Calculated properties

Compound, Space group, Case, expt., Method, Remark, Result
CHf2NZr2 (100), Cmmm, 3.8 Å film, -, GGA-PBEsol, -, surface energy per unit area 2.27 J/m2
Ge3Si7Sn2, Pm, "neutral silicon vacancy (site 4 of 7), 24-atom cell, from the pure elements", -, SCAN, doubtful: it includes the strain energy of another functional's geometry, E_form 2.46 eV
AgAlTe2 (silver aluminum telluride), Pmn21, "(010) surface, 8.8 Å film", -, HSE, -, surface energy per unit area 0.14 J/m2
Ag5Al3, R3m, "In substituting for Ag (site 4 of 5), 1 in 20", -, r²SCAN, -, a-axis lattice constant 2.929 Å; cell length c 54.44 Å; average distance from the dopant site to its 12 nearest neighbors 2.927 Å; ΔV_atom/V_atom 1.000 %
AgPS4Zn, I-4, -, "AgPS4Zn (Pna21): band gap = 2.76 eV (powder, optical gap)", GAM, -, calculated band-gap energy 2.79 eV
FePtNi2, I-4m2, -, -, r²SCAN, -, heat of formation -0.21 eV per atom
C5Si4Ti, Imm2, "nitrogen on the carbon site (next to 4 Si), 1 in 25", -, r²SCAN, -, substitution energy E_sub -0.84 eV
magnesium zinc oxide (Mg2Zn5O7), R-3m, "aluminum on the zinc site (site 2 of 3), 20% Al", -, SCAN0, doubtful, total spin magnetic moment of the cell 0.125 μB; largest local spin magnetic moment μ_spin 0.047 μB
CdZn3Se2Te2, R3m, "(11-20) surface, 10.5 Å film", -, HISS, -, calculated band-gap energy 2.66 eV
Be4O7Se, R3, -, -, GGA-PBEsol, doubtful: the cell and its end members may not have kept one structure, "E_mix (ref. BeO2 and BeSe2, both Pa-3) 115.5 meV per atom"
Sc3Ir2Cu, Cmmm, "neutral He interstitial, 24-atom cell, from the pure elements", -, GGA-PBEsol, -, E_form 2.47 eV
Ba-Pd-In compound BaPdIn, C2/m, "(001) surface, 17.1 Å film", -, HISS, -, average DOS within approximately ±0.2 eV of the Fermi level 0.529 states/eV per atom